DFT results

| Crystal | Case | Method | Volume per atom [Å³ per atom] | lab value |
|---|---|---|---|---|
| CaF2-type NiSi2 | +1.2% uniaxial deformation along [001] | RPBE | 13.7 | unstrained NiSi2 (Fm-3m): volume = 13.17 Å³/atom (diffraction) |